| crystal | symmetry | theory | remark | computed band gap [eV] | measured |
|---|---|---|---|---|---|
| monoclinic CsPtP | P2₁/c | HSE06 | - | 0.0 | - |
| monoclinic WO₃ (tungsten trioxide) | P2₁/c | r2SCAN | - | 2.2 | WO3 (monoclinic): band gap = 2.6 eV (approximate value) |
| orthorhombic TiSnS₃ | Pnma | PBEsol | - | 0.1 | - |
| rhombohedral Ba₄HfTi₃O₁₂ | R3m | r²SCANh | - | 4.0 | - |
| tetragonal Sr₂Pb₂GdCu₃O₈ | P4/mmm | r2SCAN | - | 0.5 | - |
| Li5BO4 | I41/amd | HSE06 | - | 6.4 | - |
| orthorhombic ordered Au₃I₀.₅Br₁.₅ | Cmcm | r2SCAN | - | 1.5 | - |
| rhombohedral Fe₂Co₃ | R3̄m | r2SCAN | - | 0.0 | - |
| hexagonal CaAgP | P6̄2m | r²SCAN+rVV10 | - | 0.0 | - |
| rhombohedral Li₂PtI₆ | R3̄ | HSE06 | - | 1.8 | - |
| CuCo4GaSe6 | C222 | r2SCAN | - | 0.7 | - |
| rhombohedral KLiGa₂H₈ | R3̄ | HSE06 | - | 6.1 | - |
| Eu2Pd6Cu | Fm-3m | r2SCAN | - | 0.0 | - |
| CuSnF8 | C2/m | HSE06 | - | 1.6 | - |
| trigonal NaTl₂InF₆ | P3̄m1 | PBE0 | - | 6.2 | - |
| tetragonal AgCuBr₂ | P4̄m2 | HSE06 | - | 2.0 | - |
| Rb2GeBr6 | P-3m1 | HSE06 | - | 1.8 | - |
| cubic TiVFeSb | F4̄3m | r2SCAN | - | 0.0 | - |
| monoclinic Rb₂Al₂Se₃S | Cm | r²SCAN+rVV10 | - | 3.5 | - |
| CsSbSe2 | C2/c | HSE06 | - | 2.2 | - |
| cubic KBF₄ (potassium tetrafluoroborate) | P4̄3m | HSE06 | - | 9.5 | - |
| orthorhombic KHSO₄ (potassium bisulfate) | P2₁2₁2₁ | GW (G0W0@r²SCAN) | - | 9.5 | - |
| Na3Bi3O8 | Pm | r²SCAN+D3 | - | 1.7 | - |
| Rb3Cr(O2)4 | I-42m | r2SCAN | - | 2.5 | - |
| orthorhombic HgS (mercury sulfide) | Pnma | DD-RSH-CAM with spin-orbit coupling | - | 2.7 | HgS (α (cinnabar, hexagonal), P3121): band gap = 2.0 eV |
| monoclinic KSbS₂ | Cc | DD-r²SCANH with spin-orbit coupling | - | 2.7 | KSbS2 (C2/c): band gap = 1.67 eV (polycrystal, 300 K, database entry flagged as not calculated) |
| rhombohedral RbYS₂ | R3̄m | DD-r²SCANH with spin-orbit coupling | - | 4.0 | RbYS2 (R-3m): band gap = 4.04 eV (doped, band edge in photoluminescence excitation) |
| monoclinic TbMoO₄Cl | C2/m | HSE06 | 4f levels left out | 3.9 | - |
| hexagonal KAs₄O₆(N₃) | P6/mmm | HSE06 | - | 4.2 | - |
| KLuNb2O7 | I-4m2 | HSE06 | - | 3.0 | - |
| tetragonal Sc₂TaGa₂ | I4₁/amd | PBE | - | 0.0 | - |
| tetragonal Na₂YO(PO₄) | P4/nmm | HSE06 | - | 5.6 | - |